Benchmark for wurtzite MnO (P63mc)

Volume: calculated: PBE0 13.19 Å³/atom; HSE 13.19 Å³/atom; r²SCAN 12.85 Å³/atom; GGA-PBE 12.75 Å³/atom; r2SCANh 13.02 Å³/atom; r2SCAN+U 13.3 Å³/atom; r2SCAN+U+rVV10 13.15 Å³/atom; PBE+U 13.95 Å³/atom; r2SCAN+rVV10 12.7 Å³/atom | experiment: 13.26 Å³/atom (diffraction)